| crystal | space group | case | method | remark | result | measured |
|---|---|---|---|---|---|---|
| monoclinic Bi$_{5}$SbTe$_{2}$S$_{7}$ | No. 8 | - | r2SCAN+D3(BJ) | - | ΔE$_{f}$ -0.41 eV per atom | - |
| VMn5Ga4 | P4/mmm | - | DFT (PBEsol) | - | lowest optical phonon frequency at Γ (imaginary shown as negative) 74.02 cm-1 | - |
| cubic MgTaIrZn | No. 216 | ruthenium at the iridium position, 1 in 8 | r2SCAN meta-GGA | - | energy of substitution 0.96 eV | - |
| Heusler TaCo$_{2}$Al | - | - | r2SCAN meta-GGA | - | mean density of states in a window of roughly ±0.4 eV centred on E$_{F}$ 0.207 states/eV per atom; maximum spin magnetic moment on a single atom 1.152 μB | ordered moment 0.75 μB (for Co) |
| tetragonal ZrSiO$_{4}$ | No. 141 | lithium at the silicon position, 1 in 6 | r2SCAN0 | - | computed width of the largest electronic gap close to E$_{F}$ 3.769 eV; computed gap between the highest occupied and lowest unoccupied levels 0.000 eV; net spin magnetisation per cell 3 μB; maximum spin magnetic moment on a single atom 0.577 μB | undoped ZrSiO4 (body-centred tetragonal, I41/amd): band gap 6.5 eV (approximate experimental value) |
| tetragonal VPt$_{12}$Au$_{3}$ | No. 123 | neutral vacancy on the platinum sublattice (site 1 of 5), 32-atom cell, from the pure elements | DFT (PBEsol) | - | formation enthalpy 1.67 eV | - |
| hexagonal LiBaP | No. 194 | - | HSE06 hybrid DFT | - | volume 25.4 A^3/atom | - |
| orthorhombic La$_{5}$FeAg$_{2}$ | No. 55 | - | AM05 | doubtful: it includes the strain energy of another functional's geometry | ΔE$_{f}$ -0.05 eV per atom | - |
| monoclinic PtCuZn$_{3}$(001) surface | No. 15 | 6.5 Å film | PET-OMat-S (machine-learned potential) | - | surface energy γ 0.92 J/m^2 | - |
| tetragonal PuOI | No. 129 | atomically thin sheet, 2 layers | LDA+U | doubtful | workfunction 5.35 eV | - |
| tetragonal Hf$_{2}$Pt$_{2}$InSb(110) surface | No. 122 | 8.9 Å film | HSE06 hybrid DFT | - | computed VBM–CBM gap 0.00 eV | - |
| NbMoN | P4/nmm | neutral Nb vacancy, 24-atom cell | DFT-LDA | - | mean density of states in a window of roughly ±0.4 eV centred on E$_{F}$ 0.417 states/eV per atom | - |
| tetragonal VNi$_{2}$Zn(110) surface | No. 123 | 9.0 Å film | mBEEF | - | workfunction 4.57 eV | - |
| monoclinic CuAg$_{4}$Au$_{3}$Al | No. 8 | - | DFT (PBEsol) | - | volume 16.0 A^3/atom | - |
| hexagonal CsY$_{2}$TlSe$_{4}$ | No. 187 | - | SevenNet-l3i5 (machine-learned potential) | - | volume 31.4 A^3/atom | - |
| rhombohedral Hf$_{8}$CN$_{4}$ | No. 166 | sulfur at the nitrogen position (site 2 of 2), 1 in 8 | r2SCAN meta-GGA | - | mean density of states in a window of roughly ±0.4 eV centred on E$_{F}$ 0.427 states/eV per atom | - |
| orthorhombic TlTaSe$_{3}$(001) surface | No. 62 | 22.1 Å film | AM05 | - | ionisation energy 5.06 eV | - |
| monoclinic Ti$_{2}$Fe$_{3}$Pt$_{4}$ | No. 12 | - | DFT (PBEsol) | - | ΔE$_{f}$ -0.55 eV per atom | - |
| trigonal Rb$_{2}$NaIrBr$_{6}$(10-10) surface | No. 164 | 19.1 Å film | vdW-DF-cx | - | CBM depth below vacuum 3.10 eV | - |
| NbInS2 | P-6m2 | (11-20) surface, 9.8 Å film | MACE-MPA-0 (machine-learned potential) | - | surface energy γ 0.95 J/m^2 | - |
| Au6Ag2Zn3 | C2/m | Hg substituting for Ag, 1 in 6 | HSE06 hybrid DFT | - | mean density of states in a window of roughly ±0.4 eV centred on E$_{F}$ 0.213 states/eV per atom | - |
| hexagonal Sc$_{3}$NiAl$_{3}$Si$_{2}$ | No. 189 | - | HSE06 hybrid DFT | - | computed VBM–CBM gap 0.00 eV | - |
| trigonal SrScPt$_{2}$Ga$_{2}$ | No. 164 | - | r2SCAN+SOC | - | mean density of states in a window of roughly ±0.2 eV centred on E$_{F}$ 0.494 states/eV per atom | - |
| monoclinic SrHg$_{2}$InSb | No. 12 | - | PET-OMAD-S (machine-learned potential) | - | bulk modulus K 43 GPa | - |
| rhombohedral SrLaScSnO$_{6}$ | No. 146 | - | r2SCAN meta-GGA | doubtful: the cell and its end members may not have kept one structure | ΔH$_{mix}$ relative to SrLa$_{2}$SnO$_{6}$ (R3) and SrSc$_{2}$SnO$_{6}$ (R3) -94.54 meV/atom | - |
| tetragonal Sc$_{3}$CoIn$_{2}$ | No. 123 | - | DFT (PBEsol) | - | mean density of states in a window of roughly ±0.4 eV centred on E$_{F}$ 0.643 states/eV per atom; spin polarization near the Fermi level -7.42 %; maximum spin magnetic moment on a single atom 0.720 μB | - |
| triclinic In$_{4}$Se$_{3}$S | No. 1 | - | r2SCAN+D3(BJ) | - | ρ$_{calc}$ 5.783 g/cc; mean nearest-neighbor separation 2.619 Å; unit cell dimension a 6.177 Å; unit cell dimension b 6.211 Å; c-axis length 6.222 Å; average bond length from Se to its 3 closest atoms 2.680 Å | - |
| monoclinic Ge$_{10}$Si$_{5}$C | No. 6 | - | DFT (PBEsol) | - | mean density of states in a window of roughly ±0.4 eV centred on E$_{F}$ 0.102 states/eV per atom | - |
| monoclinic Cd₆SSeTe₄ | Cm, no. 8 | neutral V(Cd) defect (site 2 of 6), 24-atom cell | DFT (PBEsol) | - | average outward relaxation of the first-neighbor shell around the defect -0.268 Å; largest displacement magnitude among host-lattice atoms 0.363 Å | - |
| tetragonal CaMnFeSi$_{2}$(100) surface | No. 119 | 3.8 Å film | BLYP | - | workfunction 2.84 eV | - |
| orthorhombic Mg$_{3}$Ga | No. 59 | neutral vacancy on the magnesium sublattice (site 1 of 2), 32-atom cell, Ga-rich | OFR2 | doubtful: it includes the strain energy of another functional's geometry | formation enthalpy -0.10 eV | - |
| tetragonal TaRu$_{2}$(001) surface | No. 141 | 12.0 Å film | r2SCAN meta-GGA | - | mean density of states in a window of roughly ±0.2 eV centred on E$_{F}$ 0.861 states/eV per atom | - |